Simulation summary

With r2SCAN + SOC, we obtain for RbK2IF8 in I-4m2 a r2SCAN band gap with spin-orbit coupling of 4.08 eV.
Calculations on C₁₆H₂₀O in P1̄ with r2SCAN + SOC yield a r2SCAN band gap with spin-orbit coupling of 4.42 eV.
With r2SCAN + SOC, we obtain for Al₈YLa₇O₂₄ in Pm3̄m a r2SCAN band gap with spin-orbit coupling of 3.92 eV.
With r2SCAN + SOC, we obtain for LaTiNbO6 in Pna21 a r2SCAN band gap with spin-orbit coupling of 3.36 eV.
Calculations on CuAgO₂ in P2₁/c with r2SCAN + SOC yield a r2SCAN band gap with spin-orbit coupling of 0.05 eV.
Calculations on Sr4As2O in I4/mmm with r2SCAN + SOC yield a r2SCAN band gap with spin-orbit coupling of 1.47 eV.
With r2SCAN + SOC, we obtain for C₁₃H₁₆N₂O₅ in P1̄ a r2SCAN band gap with spin-orbit coupling of 2.49 eV.
With r2SCAN + SOC, we obtain for Y₂(CO₃)₂(C₂O₄)·2H₂O in Cmcm a r2SCAN band gap with spin-orbit coupling of 4.05 eV.
As measured, SrSb2O6 (P-31m) has a band gap of 5.0 eV (powder, optical). Calculations on PbSb2O6-type SrSb₂O₆ in P3̄1m with r2SCAN + SOC yield a r2SCAN band gap with spin-orbit coupling of 3.73 eV.
Calculations on Sb₂O₁₃Se₄ in Pc with r2SCAN + SOC yield a r2SCAN band gap with spin-orbit coupling of 2.80 eV.
With r2SCAN + SOC, we obtain for SnLaCsBr₆ in P312 a r2SCAN band gap with spin-orbit coupling of 3.25 eV.
Calculations on Na2Pt(SeO3)2 in C2/m with r2SCAN + SOC yield a r2SCAN band gap with spin-orbit coupling of 2.03 eV.
Calculations on W₂LaCsO₈ in C2/c with r2SCAN + SOC yield a r2SCAN band gap with spin-orbit coupling of 4.17 eV.
With r2SCAN + SOC, we obtain for MgLaRbTe₃ in Cmcm a r2SCAN band gap with spin-orbit coupling of 2.01 eV.
With r2SCAN + SOC, we obtain for RuP₃ in P1̄ a r2SCAN band gap with spin-orbit coupling of 1.17 eV.
Measurements on ZrCs2Cl6 (Fm-3m) find an optical gap of 4.77 eV (nanostructure, UV-visible absorption onset). Calculations on vacancy-ordered double perovskite ZrCs₂Cl₆ with r2SCAN + SOC yield a r2SCAN band gap with spin-orbit coupling of 4.03 eV.
Calculations on GaBiGeO₅ in C2/c with r2SCAN + SOC yield a r2SCAN band gap with spin-orbit coupling of 2.67 eV.
With r2SCAN + SOC, we obtain for TlH₂F₁₀As in P2₁/c a r2SCAN band gap with spin-orbit coupling of 2.78 eV.
Measurements on TaYBa2O6 (Fm-3m) find a band gap of 4.6 eV (powder, diffuse reflectance). Calculations on TaYBa₂O₆ in C2/m with r2SCAN + SOC yield a r2SCAN band gap with spin-orbit coupling of 4.03 eV.
With r2SCAN + SOC, we obtain for LaSbO₂Se in Cmcm a r2SCAN band gap with spin-orbit coupling of 2.63 eV.
With r2SCAN + SOC, we obtain for Li₃NaCs₂As₂ in Pm a r2SCAN band gap with spin-orbit coupling of 1.01 eV.
Calculations on CeBr₂Cl₆ in C2/c with r2SCAN + SOC yield a r2SCAN band gap with spin-orbit coupling of 0.41 eV.
With r2SCAN + SOC, we obtain for C₄H₂₀N₁₈O₂ in P1̄ a r2SCAN band gap with spin-orbit coupling of 4.39 eV.
Calculations on calcite CaCO3 in R-3c with r2SCAN + SOC yield a r2SCAN band gap with spin-orbit coupling of 5.80 eV.